Calculations on zinc-blende InSb in #216 (-1% uniaxial strain along [110]) with HSE06 (remark: doubtful: the k-mesh, or the interpolation on it, may be too coarse) yield an average volume per atom of 34.8 Å3/atom. In experiments on unstrained InSb (F-43m), the volume is 33.98 Å³/atom (diffraction).
Calculations on TiPtPd2 in #63 with PBEsol yield an average volume per atom of 14.6 Å3/atom.